Task: estimate the r2SCAN result for perovskite YGaO3 (space group Pnma).
Answer: Δa/a0 in percent at a ΔV/V0 of 1% 0.32, axial strain εb (%) at a volume strain of 1% 0.36 and % change in c per 1% change in cell volume 0.33

When Cr1 Lu1 O4 (I41/amd) is measured, the volume is 12.71 Å³/atom (diffraction).
Task: estimate the r2SCAN+U result for Cr1 Lu1 O4 (space group I4_122).
Answer: V/N 12.6 Å³ per atom

Task: estimate the HSE06 with spin–orbit coupling result for n-type conduction in Ga4 O8 Sn1 (space group C2/m).
Answer: maximum PF/τ at 300 K 2.2 ×10¹⁰ W/(m K² s), maximum PF/τ at 600 K 6.2 ×10¹⁰ W/(m K² s) and maximum PF/τ at 900 K 11 ×10¹⁰ W/(m K² s)

Task: estimate the HSE06 with spin–orbit coupling result for n-type conduction in Bi1 F5 Sr1 (space group C2/c).
Answer: thermopower S with 1e+18 carriers/cm³ at 600 K -759 μV/K, thermopower S with 1e+19 carriers/cm³ at 600 K -561 μV/K, thermopower S with 1e+20 carriers/cm³ at 600 K -362 μV/K and thermopower S with 1e+21 carriers/cm³ at 600 K -166 μV/K